Formula & Symmetry & Case & experiment & Theory & Result \\
\hline
MnFeCoNi & P2/m & biaxial ε$_∥$ = -0.75%, (001) plane & - & GGA-PBE & lattice constant a 4.328 Å; lattice constant b 2.454 Å; lattice constant c 4.362 Å; density 8.702 g/cm³; mean distance to the nearest neighbour 2.454 Å; shortest distance from Mn to its first shell of neighbours 2.454 Å \\
YRu$_2$Si$_2$ & I4/mmm & at 4 GPa & YRu2Si2 (ThCr2Si2-type body-centered tetragonal, I4/mmm) at ambient pressure: a = 4.158, c = 9.546 Å (quoted experimental structure) & GGA-PBEsol & lattice constant a 4.108 Å; lattice constant c 9.418 Å; density 7.256 g/cm³; mean distance to the nearest neighbour 2.499 Å; shortest distance from Si to its first shell of neighbours 2.343 Å; longest distance from Si to its first shell of neighbours 2.454 Å \\
Sb2SeTe2 & R3m & -0.8% biaxial strain in the (0001) plane & - & PBE+D3(BJ) & lattice constant a 4.160 Å; lattice constant c 29.36 Å; density 6.540 g/cm³; mean distance to the nearest neighbour 2.946 Å; shortest distance from Te to its first shell of neighbours 2.976 Å; longest distance from Te to its first shell of neighbours 3.164 Å \\
Ni$_4$Cd$_3$Ge$_3$ & P2/m & at 15 GPa & - & GGA-PBEsol & lattice constant a 4.958 Å; lattice constant b 3.914 Å; lattice constant c 7.174 Å; density 9.422 g/cm³; mean distance to the nearest neighbour 2.369 Å; shortest distance from Cd to its first shell of neighbours 2.490 Å \\
Al2SiO5 & Pnnm & - & a = 7.793, b = 7.897, c = 5.556 Å (single crystal, single-crystal X-ray diffraction, on the paper's own axes), density = 3.15 g/cm³ (andalusite) & GGA-PBE & lattice constant a 7.877 Å; lattice constant b 7.980 Å; lattice constant c 5.613 Å; density 3.050 g/cm³; mean distance to the nearest neighbour 1.717 Å; shortest distance from O to its first shell of neighbours 1.636 Å \\
beta-GaS & P6$_3$/mmc & biaxial ε$_∥$ = +3%, (0001) plane & unstrained GaS (GaS type, P63/mmc): a = 3.587 Å; unstrained GaS (hexagonal (lamellar), P63/mmc): density = 3.86 g/cm³ & PBE+D3(BJ) & lattice constant a 3.698 Å; lattice constant c 15.20 Å; density 3.755 g/cm³; mean distance to the nearest neighbour 2.373 Å; shortest distance from S to its first shell of neighbours 2.373 Å; longest distance from S to its first shell of neighbours 2.373 Å \\
ordered AlAs$_{0.5}$Sb$_{0.5}$ & Cm & biaxial ε$_∥$ = -0.8%, (100) plane & - & GGA-PBEsol & lattice constant a 21.84 Å; lattice constant b 4.159 Å; lattice constant c 7.195 Å; density 4.045 g/cm³; mean distance to the nearest neighbour 2.520 Å; shortest distance from Sb to its first shell of neighbours 2.593 Å \\
V$_3$Fe$_3$Co$_2$ & P$\bar{4}$m2 & biaxial ε$_∥$ = -0.5%, (001) plane & - & GGA-PBEsol & lattice constant a 3.991 Å; lattice constant c 5.671 Å; density 8.057 g/cm³; mean distance to the nearest neighbour 2.427 Å; shortest distance from Fe to its first shell of neighbours 2.417 Å; longest distance from Fe to its first shell of neighbours 2.460 Å \\